Calculated properties

According to PBEsol, at 300 K with vibrations, LaRu₂P₂ [I4/mmm] has a PBEsol volume at 300 K including vibrational effects of 17.17 Å^3/atom.

When Sc3SnB (Pm-3m) is measured, the volume is 19.10 Å³/atom (diffraction). At the PBEsol, at 300 K with vibrations level, Sc₃SnB [Pm3̄m] shows a PBEsol volume at 300 K including vibrational effects of 19.70 Å^3/atom.

According to PBEsol, at 300 K with vibrations, HoAg₂Al [Fm3̄m] has a PBEsol volume at 300 K including vibrational effects of 19.15 Å^3/atom.

According to PBEsol, at 300 K with vibrations, LaTcSi₃ [I4mm] has a PBEsol volume at 300 K including vibrational effects of 18.35 Å^3/atom.

At the PBEsol, at 300 K with vibrations level, RhP3 [Im-3] shows a PBEsol volume at 300 K including vibrational effects of 15.99 Å^3/atom.

At the PBEsol, at 300 K with vibrations level, CaCdGe [P6̄2m] shows a PBEsol volume at 300 K including vibrational effects of 22.69 Å^3/atom.

Measurements on Al4CO4 (Cmc21) find a volume of 12.46 Å³/atom (diffraction). According to PBEsol, at 300 K with vibrations, Al4CO4 [Cmc21] has a PBEsol volume at 300 K including vibrational effects of 12.58 Å^3/atom.

At the PBEsol, at 300 K with vibrations level, LiLuCo₂B₈ [Amm2] shows a PBEsol volume at 300 K including vibrational effects of 8.61 Å^3/atom.